At the PBE+D3 level, orthorhombic bismuth(III) sulfide (remark: without LO-TO splitting) shows a top zone-centre optical mode of 291 cm⁻¹. At the r2SCAN0 level, cubic BaF2 (Fm-3m) (remark: without LO-TO splitting) shows a top zone-centre optical mode of 246 cm⁻¹. Experiment gives BaF2 (Fm-3m) a highest zone-centre phonon of 240.9 cm⁻¹ (fluorite, single crystal, 300 K, Raman spectroscopy). At the PET-OMat, harmonic, on a structure that the potential relaxed and DFT didn't level, skutterudite cobalt triarsenide (remark: without LO-TO splitting) shows a top zone-centre optical mode of 296 cm⁻¹. At the DFT-r2SCAN level, zinc-blende boron phosphide (remark: without LO-TO splitting) shows a top zone-centre optical mode of 819 cm⁻¹. Measurements on it find a highest zone-centre phonon of 794 cm⁻¹ (zinc blende, 300 K, Raman scattering). According to vdW-DF3-opt2, rock-salt tin(II) telluride (Fm-3m, No. 225) (remark: too near zero to be told from an imaginary frequency; without LO-TO splitting) has a top zone-centre optical mode of 9 cm⁻¹. Measurements on it find a zone-centre TO phonon of 3.2 meV (rock salt, 4 K). According to r2SCAN+D4, rock-salt NbC (Fm-3m) (remark: without LO-TO splitting) has a top zone-centre optical mode of 516 cm⁻¹. As measured, NbC (Fm-3m) has a zone-centre TO phonon of 567 cm⁻¹ (zone-centre optical mode, TO and LO not distinguished). At the r2SCAN0 level, rock-salt PbTe (Fm-3m) (remark: negative for an imaginary frequency, so the structure is unstable in this method; without LO-TO splitting) shows a top zone-centre optical mode of -28 cm⁻¹. Measurements on it find a highest zone-centre phonon of 31.69 cm⁻¹ (300 K, zone-centre TO phonon). At the DFT-PBE level, zinc-blende InP (F-43m) (remark: without LO-TO splitting) shows a top zone-centre optical mode of 284 cm⁻¹. Measurements on it find a highest zone-centre phonon of 306.9 cm⁻¹ (zinc blende (B3), confocal micro-Raman). At the RPBE level, beryllium (P63/mmc, No. 194) (remark: without LO-TO splitting) shows a top zone-centre optical mode of 678 cm⁻¹. At the PET-OMAD, harmonic, on a structure that the potential relaxed and DFT didn't level, Ba3V2O8 (R-3m) (remark: without LO-TO splitting) shows a top zone-centre optical mode of 845 cm⁻¹. According to revPBE+D3, chalcostibite CuSbS2 (Pnma) (remark: without LO-TO splitting) has a top zone-centre optical mode of 364 cm⁻¹. Measurements on CuSbS2 (orthorhombic chalcostibite, Pnma) find a highest zone-centre phonon of 332 cm⁻¹ (film, Raman spectroscopy). According to DFT (LDA), Sc3CrO6 (R-3) (remark: without LO-TO splitting) has a top zone-centre optical mode of 698 cm⁻¹. At the DFT-HSE06 level, zincochromite (zinc chromite) (remark: without LO-TO splitting) shows a top zone-centre optical mode of 699 cm⁻¹. As measured, it has a highest zone-centre phonon of 688 cm⁻¹ (cubic spinel, single crystal, 300 K, Raman scattering). At the r2SCAN+U level, FeSb2O4 (P42/mbc) (remark: without LO-TO splitting) shows a top zone-centre optical mode of 731 cm⁻¹. In experiments on it, the highest zone-centre phonon is 709 cm⁻¹ (polarised Raman). At the revPBE+D3 level, zinc-blende indium arsenide (remark: without LO-TO splitting) shows a top zone-centre optical mode of 213 cm⁻¹. In the lab, it shows a highest zone-centre phonon of 217.4 cm⁻¹ (zincblende, 300 K, polarized micro-Raman). According to revPBE+D3, wolframite nickel tungstate (remark: D3 may have made this false; without LO-TO splitting) has a top zone-centre optical mode of 829 cm⁻¹. In experiments on it, the highest zone-centre phonon is 892 cm⁻¹ (monoclinic wolframite, single crystal, 300 K, polarized Raman scattering).